HSEsol gives Li2PbF6 (P321) a calculated band gap of 5.75 eV.
DFT-PBE gives CaO2H2 (Pmmn) a calculated band gap of 3.67 eV.
DFT-r2SCAN gives CsRbO (Pnma) a calculated band gap of 1.71 eV.
DFT-HSE06 predicts that BeP2O5F2 (C2/c) has a calculated band gap of 8.29 eV.
DFT-r2SCAN gives Eu3ZnN (Pm-3m) a calculated band gap of 0.00 eV.
DD-r²SCANH with spin-orbit coupling predicts that Na2UO4 (Cmmm) has a calculated band gap of 5.46 eV.
DFT-HSE06 predicts that YMgAl (P-62m) has a calculated band gap of 0.00 eV.
DFT-r2SCAN gives AuCd (P-3) a calculated band gap of 0.00 eV.
an optimally tuned hybrid with spin-orbit coupling gives MgIn2Te4 (I-4) a calculated band gap of 2.05 eV.
DFT-HSE06 predicts that Pb2PtTeO6 (R3) has a calculated band gap of 0.81 eV.
r²SCAN+U+rVV10 gives TlMnCrI6 (P-31c) a calculated band gap of 0.14 eV.
DFT-HSE06 predicts that ScAlO3 perovskite (Pnma) has a calculated band gap of 6.57 eV.
DFT-HSE06 gives Cs2ThO3 (P6_3/mcm) a calculated band gap of 4.88 eV.
DFT-r2SCAN gives Cs3CuBr2F3 (P-1) a calculated band gap of 1.37 eV.
In experiments on LaVO4 (monoclinic monazite, P21/c), the band gap is 3.5 eV (powder). GW (G0W0@r²SCAN) predicts that tetragonal LaVO4 has a calculated band gap of 5.17 eV.
DFT-HSE06 predicts that AgTaCl6 (R-3) has a calculated band gap of 3.16 eV.
In the lab, WO3 (P21/c) shows a band gap of 2.7 eV (indirect). r²SCAN+D4 predicts that WO3 (P31c) has a calculated band gap of 2.84 eV.
DFT-HSE06 predicts that NO2 (Im-3) has a calculated band gap of 4.62 eV.
DFT-HSE06 predicts that CsNa2AuTe2 (I4/mmm) has a calculated band gap of 2.57 eV.
DFT-PBE predicts that MoSi2 (F222) has a calculated band gap of 0.09 eV.
DFT-HSE06 gives KHgO (I4/mmm) a calculated band gap of 2.20 eV.
DFT-r2SCAN predicts that ScFe2H4 (I4_1/a) has a calculated band gap of 0.00 eV.
Experimentally, MgCl2 (R-3m) has a band gap of 9.2 eV. DFT-HSE06 predicts that MgCl2 (P-62m) has a calculated band gap of 4.80 eV.
r²SCAN+rVV10 predicts that Tl2AgVS4 (Fddd) has a calculated band gap of 1.38 eV.